Calculated properties

rock-salt CrN in Fm-3m / r²SCAN+D3 / a-axis length 4.127 Å [experiment: a = 4.149 Å (face centred cubic)]
LiBa4Ta3O12 in P63mc / revPBE+D3 / atomic volume 14.0 Å^3/atom [experiment: volume 13.91 Å³/atom (diffraction)]
BaGa2O8Si2 in C2/c, #15 / r²SCAN+D4 / atomic volume 14.6 Å^3/atom [experiment: volume 14.66 Å³/atom (diffraction)]
ordered In0.5Al0.5P in I-42d, #122 / AM05 / calculated energy band gap 1.66 eV [experiment: In0.5Al0.5P (zincblende random alloy, F-43m): smallest direct gap 2.6 eV (film, low-temperature optical absorption)]
CdGeP2 chalcopyrite / HSE / calculated energy band gap 1.67 eV [experiment: band gap 1.8 eV (0 K)]
spinel Ga2O4Zn in Fd-3m, #227 / HSE / calculated smallest valence-to-conduction band separation at the same k-point 4.55 eV
In(OH)3 in R-3, on the r2SCAN structure / QSGW / calculated smallest valence-to-conduction band separation at the same k-point 7.31 eV [experiment: In(OH)3 (Im-3): band gap 5.15 eV]
HoPt3 in Pm-3m, #221 / revPBE / E_f -1.01 eV atom⁻¹
Ba(N3)2 in P21/m / HSEsol / calculated energy band gap 5.09 eV
B6Eu in Pm-3m, #221 / LAK / B_0 155 GPa [experiment: bulk modulus 167 GPa (single crystal, 200 K, ultrasonic)]
Ni3P in I-4 / r²SCAN+D4 / total magnetic moment per atom 0.00 μB per atom
perovskite KNiF3 in Pm-3m / HSE06+D3 / atomic volume 12.7 Å^3/atom
Ba2In2Se5 in Pbca, #61 / vdW-DF3-opt2 / E_f -1.28 eV atom⁻¹
AsFe2 in P4/nmm, #129 / BEEF-vdW / atomic volume 13.7 Å^3/atom [experiment: volume 13.10 Å³/atom (diffraction)]
chalcopyrite As2CdSn, at the HSE06 geometry / QSGW / calculated smallest valence-to-conduction band separation at the same k-point 0.27 eV [experiment: band gap 0.26 eV (chalcopyrite, 298 K)]
corundum-type O3V2 / HSE06+D3 / calculated energy band gap 1.99 eV [experiment: O3V2 (phase not stated): band gap 0.66 eV (low-temperature insulating phase)]
rock salt HfN / HSE / a-axis length 4.520 Å [experiment: a = 4.526 Å (cubic)]
KEuPSe4 in P21/m / GGA-PBE / spin magnetic moment of Eu 6.75 Bohr magnetons
CSTi2 MAX phase / vdW-DF2 / B_0 154 GPa [experiment: bulk modulus 191 GPa (powder, 298 K, high-pressure XRD)]
Tl4PbTe3 in I4/mcm / vdW-DF2 / atomic volume 38.6 Å^3/atom [experiment: volume 31.96 Å³/atom (diffraction)]
AlN3Ti4 in P63/mmc, #194 / vdW-DF2 / a-axis length 3.047 Å / lattice parameter c 23.745 Å [experiment: a = 2.991, c = 23.4 Å (hexagonal)]
brannerite-type MgO6V2 / GGA-PBE (remark: it relaxed far from the starting structure) / atomic volume 13.8 Å^3/atom [experiment: volume 11.28 Å³/atom (diffraction)]
Be4H2O9Si2 in Cmc21, #36 / revPBE+D3 / E_f -2.37 eV atom⁻¹
periclase (MgO), based on the r2SCAN crystal structure / RPA / B_0 167 GPa [experiment: bulk modulus 163 GPa (periclase, adiabatic)]
GdRh2 in Fd-3m / r²SCAN / binding energy per atom relative to free atoms 5.69 eV atom⁻¹
h-HoMnO3 / AM05 / atomic volume 12.0 Å^3/atom [experiment: volume 12.43 Å³/atom (diffraction)]
wurtzite CdSe / PET-MAD (a learned potential that was trained on r²SCAN), at its own relaxed structure and not DFT's / atomic volume 28.8 Å^3/atom [experiment: volume 28.05 Å³/atom (diffraction)]
GdIn3 in Pm-3m, #221 / GGA-PBE / atomic volume 25.6 Å^3/atom
EuOs4Sb12 in Im-3 / GGA-PBEsol / E_f -0.16 eV atom⁻¹
fluorite-type LaH2 in Fm-3m / r²SCANh / atomic volume 15.2 Å^3/atom [experiment: volume 15.00 Å³/atom (diffraction)]
stibnite S3Sb2, using the r2SCAN-rVV10 relaxed structure / diffusion Monte Carlo / binding energy per atom relative to free atoms 3.04 eV atom⁻¹ [experiment: cohesive energy 3.12 eV per atom (heats of formation)]
hauerite (MnS2) in Pa-3 / GGA-PBE / spin magnetic moment of Mn 3.93 Bohr magnetons [experiment: ordered moment 5 μB (for Mn, 4.2 K)]